Within r²SCAN, MnMgCaN₂ (space group #11) is found to have a heat of formation of -0.85 eV/atom. Within HSE06, Hf₃Li₂O₇ (space group #2) is found to have a cell volume per atom of 11.8 A^3/atom. Within PBE, ErNiGa (space group Pnma) is found to have a shear modulus of 28.6 GPa and an E of 78 GPa. Zr₂CsSe₆ (space group #71) was studied in PBEsol, where its density ρ equals 5.61 g cm⁻³ and its electronic density of states at the Fermi level N(E_F) equals 0.11 per eV per atom. FeCrYGe₂ (space group #119) was studied in r²SCAN, where its cell volume per atom equals 16.9 A^3/atom. Within r²SCAN+U, Bi₂SrO₆ (space group #162) is found to have a cell volume per atom of 16.0 A^3/atom. In experiments on it, the volume is 15.77 Å³/atom (diffraction). paraelectric tin hexaselenohypodiphosphate was studied in HSE06+D3, where its calculated band gap E_g equals 1.51 eV. Experimentally, it has a band gap of 1.73 eV (single crystal). HgMnBa₇Ge (space group #129) was studied in r²SCAN, where its density ρ equals 4.31 g cm⁻³, its atomisation energy per atom equals 2.46 eV/atom and its electronic density of states at the Fermi level N(E_F) equals 0.77 per eV per atom.